AlCd$_2$LiS$_4$ (I$\bar{4}$2m) by DD-RSH-CAM => calculated smallest direct gap 4.104 eV
CaAl2Si2-type As$_2$BaCd$_2$ (P$\bar{3}$m1), at 1 GPa by r²SCAN => lattice constant a 4.523 Å, lattice constant c 7.684 Å, density 6.244 g/cm³, mean distance to the nearest neighbour 2.852 Å, shortest distance from As to its first shell of neighbours 2.740 Å, longest distance from As to its first shell of neighbours 2.818 Å [measured: As2BaCd2 (P-3m1) at ambient pressure: a = 4.513, c = 7.674 Å]